Calculated properties

alpha-Sr3(PO4)2 (R-3m)
functional: an estimate of Ce³⁺'s light (PBEsol ΔSCF and a learned potential's force constants)
estimated Stokes shift for trivalent cerium: 0.06 eV
estimated FWHM of each of the two Ce³⁺ emission bands at 300 K: 99 meV